revTPSS run on Na6Tl2Zn in C2/m, no. 12 finished: mean density of states in a window of roughly ±0.2 eV centred on E_F = 0.406 states/eV per atom
PET-OMat-S (machine-learned potential) run on HfNb2O6 in C222 finished: VRH shear modulus G = 9.83 GPa, Young's modulus (Voigt–Reuss–Hill average) = 28.08 GPa
PBE run on AlCu2GaO4 in C2/m, no. 12, -0.5% isotropic strain within the (001) plane finished: cell volume per atom = 10.7 Å3/atom
PET-OMat-S (machine-learned potential) run on Cd2S2SeZn in Imm2, no. 44, under uniaxial strain of +1% in the [100] direction finished: cell volume per atom = 25.3 Å3/atom
PBE+D3(BJ) run on B1 magnesium oxide, under uniaxial strain of -1.6% in the [111] direction finished: cell volume per atom = 9.4 Å3/atom; vs expt.: unstrained MgO (Fm-3m): volume 9.35 Å³/atom (300 K, diffraction)
PBE run on BaO6PbSn2 in Amm2, no. 38, fixed SrPbSn2O6 cell finished: average nearest-neighbor distance = 2.171 Å, average of the 12 shortest interatomic distances from the Ba site = 2.921 Å
PBE+U run on Na2O6VW in Pnn2, no. 34 finished: net magnetization = 0.10 μB per atom
PBE+D3(BJ) run on chair graphane (CH) finished: lowest zone-centre optic mode frequency (negative when imaginary) = 1124 cm-1, mean high-frequency relative permittivity = 3.498
r2SCAN run on AlGaN2 in P3m1, -2% biaxial strain in the (11-20) plane finished: lowest zone-centre optic mode frequency (negative when imaginary) = 189.2 cm-1
PBE run on MoNb3 in Fm-3m, no. 225 finished: calculated band gap E_g = 0.00 eV
PBE run on yttrium phosphide in Fm-3m, no. 225 finished: cell volume per atom = 22.8 Å3/atom; vs expt.: volume 22.69 Å³/atom (diffraction)
r2SCAN run on protactinium nitride in P63mc, no. 186 finished: crystallographic density D_x = 11.05 g/cm^3, average nearest-neighbor distance = 2.211 Å, unit-cell parameter a = 3.607 Å, unit-cell parameter c = 6.537 Å, minimum pair distance r_min around Pa sites = 2.211 Å
PET-OMAD-S (machine-learned potential) run on CN3Ti2Zr2 in R3m, no. 160 finished: bulk modulus B_0 = 238 GPa
PET-MAD-S 1.6 (machine-learned potential) run on Ge5Pb2Si3 in I-4m2, no. 119 finished: cell volume per atom = 25.2 Å3/atom
PBEsol run on TiNiSi2 in Pmn21 finished: cell volume per atom = 12.7 Å3/atom
rev-vdW-DF2 run on MoO6W in P21/m, no. 11, P21/m ordered phase, 33% dissimilar pairs finished: E − E(P21/m order, 0% unlike pairs) = -0.356 meV per atom
PBEsol run on NbRu2Ta in P4/mmm, no. 123, -3% isotropic strain within the (100) plane finished: cell volume per atom = 15.2 Å3/atom
r2SCAN run on TaZn2 in Fd-3m, on the lattice of MgZn2 (remark: without LO-TO splitting) finished: highest Γ-point phonon frequency = 286 cm-1
PBEsol run on GaInPSb in Pmm2, no. 25 finished: cell volume per atom = 26.8 Å3/atom
MACE-MPA-0 (machine-learned potential) run on InLa2Ru6Si3 in Pmm2, no. 25, under uniaxial strain of -3% in the [001] direction (remark: doubtful: it relaxed to a cell whose proportions differ from the given one's by over 8%) finished: cell volume per atom = 18.1 Å3/atom
AM05 run on InMn3SbTi3 in Amm2, no. 38 (remark: doubtful) finished: net magnetization = 0.56 μB per atom
PBEsol run on rocksalt rubidium bromide finished: static dielectric constant = 5.3; vs expt.: static permittivity 4.83 (300 K)
PET-OMAD-S (machine-learned potential) run on SnTa2Zn in Pmmm, no. 47, +1.6% isotropic strain within the (001) plane finished: cell volume per atom = 17.7 Å3/atom
PET-OMAD-S (machine-learned potential) run on vacancy-ordered double perovskite cesium tellurium chloride (remark: without LO-TO splitting) finished: highest Γ-point phonon frequency = 279 cm-1; vs expt.: highest zone-centre phonon 289 cm⁻¹ (single crystal, Raman)
PBE+D3(BJ) run on TiMoS4 in P-6m2, +0.75% shear strain between [11-20] and [1-100] (remark: doubtful) finished: mean density of states in a window of roughly ±0.2 eV centred on E_F = 0.195 states/eV per atom
PBEsol run on AlGa2N3 in Cm, no. 8 finished: formation enthalpy = -0.91 eV per atom
rev-vdW-DF2 run on Ti2SiTe6 in C2/m, +1% biaxial strain in the (001) plane (remark: doubtful) finished: ΔE vs. the undeformed cell = 1.654 meV per atom
PBEsol run on tetragonal perovskite BTO (remark: without LO-TO splitting) finished: highest Γ-point phonon frequency = 520 cm-1; vs expt.: highest zone-centre phonon 520 cm⁻¹ (tetragonal perovskite, powder, 300 K, Raman spectroscopy)
PBE+U run on FeGe2MnO6 in C2/c, no. 15 finished: calculated E_CBM − E_VBM over the mesh k-points only (may exceed the true E_g, taken as 0 if below 0.1 eV) = 1.49 eV
PET-MAD-S 1.6 (machine-learned potential) run on chalcopyrite zinc germanium phosphide finished: cell volume per atom = 20.0 Å3/atom; vs expt.: volume 20.05 Å³/atom (diffraction)
PBEsol run on Mg2O8Pd3 in P63mc, no. 186, applied [1-100]–[0001] shear of +2.25% finished: ΔE vs. the undeformed cell = 0.775 meV per atom, τ = 0.952 GPa
r²SCAN+rVV10 run on ZrHg3 in Pm-3m finished: elastic stiffness coefficient c44 = 48.18 GPa, Poisson's ratio ν_H in the Hill approximation = 0.368, v_L (polycrystal) = 3.205 km s⁻¹, isotropic aggregate V_S = 1.464 km s⁻¹, Θ_D (elastic) = 177.3 K